When CuGa3P2S2 (space group P-4m2) is calculated with AM05, the average volume per atom is 19.3 Å³ per atom.
We ran mBEEF on NbAu2Ag (space group P4/mmm) and found that its average volume per atom is 17.0 Å³ per atom.
When CoCuIn3 (space group P3m1) is calculated with r2SCAN, the basal-plane resistivity due to electron-phonon scattering at room temperature is 8.941 μΩ·cm, the c-axis electron-phonon resistivity at room temperature is 16.65 μΩ·cm, the EPC constant λ is 0.155 and the conduction-electron mean free path at room temperature is 17.08 nm.
When CoNiCu4 (space group P4/mmm) is calculated with optPBE-vdW, the DOS within ~0.4 eV of E_F is 0.871 states/eV per atom, the degree of spin polarisation around E_F is -31.81 % and the maximum site-projected spin moment is 1.623 μ_B.
We ran HSE06 on Cs2SrCaCl6 (space group Fm-3m) and found that its formation enthalpy is -2.43 eV atom⁻¹.
When GaAlTe3 (space group R3c) is calculated with r2SCAN, the formation enthalpy is -0.29 eV atom⁻¹.
When HfTiCu4In2 (space group P4/mmm) is calculated with AM05, the average volume per atom is 15.2 Å³ per atom.
We ran r2SCAN+D3(BJ) on YVS4 (space group P-1) (at 1 GPa) (remark: without LO-TO splitting) and found that its maximum zone-center phonon frequency (no LO-TO splitting) is 543 cm-1.
When Ti4N3 (space group Cmmm) (-1.5% uniaxial strain along [010]) is calculated with r2SCAN, the unit cell dimension a is 6.001 Å, the unit-cell edge length b is 8.279 Å, the c lattice constant is 3.007 Å, the mass density is 5.191 g/cm³, the average nearest-neighbour interatomic distance is 2.061 Å and the min. Ti–1NN distance is 2.048 Å.
We ran HSE06 on Mo2IrRh (space group I4/mmm) and found that its average volume per atom is 14.4 Å³ per atom.
We ran PET-OMat-S (machine-learned potential) on MgZr3Pt2AuAl2 (space group Amm2) and found that its lowest Γ-point phonon frequency excluding acoustic modes (imaginary reported as negative) is 77.14 cm-1.
When moganite (silicon(IV) oxide) is calculated with PBEsol, the average volume per atom is 13.0 Å³ per atom. Experiment gives it a volume of 12.67 Å³/atom (298 K, diffraction).
We ran PBEsol on BaAg2SiS4 (space group I222) (on the lattice of BaAg2SiSe4) and found that its lowest Γ-point phonon frequency excluding acoustic modes (imaginary reported as negative) is 20.64 cm-1.
We ran WC on IrPS (space group P2_13) (remark: doubtful: it includes the strain energy of another functional's geometry) and found that its formation enthalpy is -0.84 eV atom⁻¹.
When Mg2Cd2STe3 (space group Cm) is calculated with HSEsol, the lowest Γ-point phonon frequency excluding acoustic modes (imaginary reported as negative) is 34.86 cm-1.
When Mg2AuIn (space group Fm-3m) is calculated with MACE-MPA-0 (machine-learned potential), the lowest Γ-point phonon frequency excluding acoustic modes (imaginary reported as negative) is 51.57 cm-1.
We ran r2SCAN on MoNi (space group P4/nmm) (on the lattice of TaNi) and found that its lowest Γ-point phonon frequency excluding acoustic modes (imaginary reported as negative) is -141.1 cm-1.
We ran PBEsol on Y6Zn4GaSn (space group C2/m) and found that its DOS within ~0.4 eV of E_F is 0.702 states/eV per atom, its shear modulus (VRH average) is 37.84 GPa, its polycrystalline Young's modulus (Hill) is 95.90 GPa, its polycrystalline Poisson's ratio ν (Hill average) is 0.267, its longitudinal wave speed c_L in a polycrystal is 4.438 km s⁻¹ and its transverse sound velocity v_t of the polycrystalline aggregate is 2.502 km s⁻¹.
When SrAl2Si2O8 (space group P-3) (on the lattice of BaAl2Si2O8) is calculated with r2SCAN, the average nearest-neighbour interatomic distance is 1.727 Å and the average distance from the Sr site to its 6 nearest neighbors is 2.730 Å.
We ran r2SCAN on Hf2PdSi2 (space group Immm) and found that its DOS within ~0.4 eV of E_F is 0.496 states/eV per atom.
When In5N2P2As (space group R3m) is calculated with PET-OMat-S (machine-learned potential), the average volume per atom is 22.6 Å³ per atom.
When HgInSe (space group P-6m2) is calculated with PBEsol (remark: without LO-TO splitting), the maximum zone-center phonon frequency (no LO-TO splitting) is 211 cm-1.
When W3Mo3Al2C4 (space group P3m1) is calculated with PET-MAD-S 1.6 (machine-learned potential), the incompressibility is 224 GPa.
We ran r2SCAN on W3MoRu2 (space group P4/mmm) (on the lattice of Nb3MoRu2) and found that its DOS within ~0.2 eV of E_F is 1.365 states/eV per atom, its orientationally averaged unscreened plasma frequency is 4.930 eV, its bare in-plane plasma frequency ω_p,ab is 5.224 eV, its Drude plasma frequency for light polarized along c is 4.280 eV, its (ρλ)_avg over directions is 7.719 10⁻¹⁶ Ω m² and its in-plane ρ_0 × λ (⊥ c) is 6.654 10⁻¹⁶ Ω m².